When a 2D sheet of MoSeTe is calculated with GGA-PBEsol (remark: doubtful: the gap is so narrow that the bands may be crossed or inverted), the computed min. direct gap is 0.301 eV.
When β-sodium disulfide (+1% biaxial strain in the (0001) plane) is calculated with GGA-PBEsol, the computed min. direct gap is 1.270 eV.
When ZnSiN₂ (zinc silicon nitride) [P3m1, trigonal] (at 6 GPa) is calculated with AM05, the computed min. direct gap is 0.993 eV.
When ordered In₀.₅Ga₀.₅S₀.₂₅Se₀.₇₅ [P3m1, trigonal] is calculated with GW (G₀W₀@PBEsol), the computed min. direct gap is 0.984 eV.
When ordered Ga₀.₅Al₀.₅As₀.₅Sb₀.₅ [R3m, rhombohedral] is calculated with HSE06@PBE, the computed min. direct gap is 1.027 eV.
When Ba0.5Sr0.5TiO3 (alloy, Pm-3m) is measured, the smallest direct gap is 3.96 eV (film, optical transmittance). We ran GGA-PBEsol on ordered Ba₀.₅Sr₀.₅TiO₃ [Fm3̄m, cubic] and found that its computed min. direct gap is 1.809 eV.
When ordered Mo₀.₇₅W₀.₂₅Se₂ [Pmm2, orthorhombic] (+1.5% biaxial strain in the (010) plane, other dimensions held) is calculated with PBE+D3(BJ), the computed min. direct gap is 1.139 eV.
When ordered Rb₀.₅Li₀.₅Ta₀.₅Nb₀.₅O₃ [R3m, rhombohedral] is calculated with HSE, the computed min. direct gap is 3.962 eV.
When Cd₃SeTe₂ [Imm2, orthorhombic] (at 2 GPa) is calculated with GGA-PBE, the computed min. direct gap is 0.711 eV.
When ordered In₀.₂₅Al₀.₇₅P₀.₅As₀.₅ [Pmm2, orthorhombic] (at 0.5 GPa) is calculated with r²SCAN, the computed min. direct gap is 1.700 eV.
Experimentally, ZnSe (F-43m) has a band gap of 2.58 eV (sphalerite, at Γ). When zinc-blende ZnSe [F4̄3m, cubic] is calculated with PBE0, the computed min. direct gap is 2.839 eV.
We ran GLLB-SC on ordered Ge₁.₅Si₁.₅N₄ [Pm, monoclinic] (+0.5% uniaxial strain along [100]) and found that its computed min. direct gap is 4.947 eV.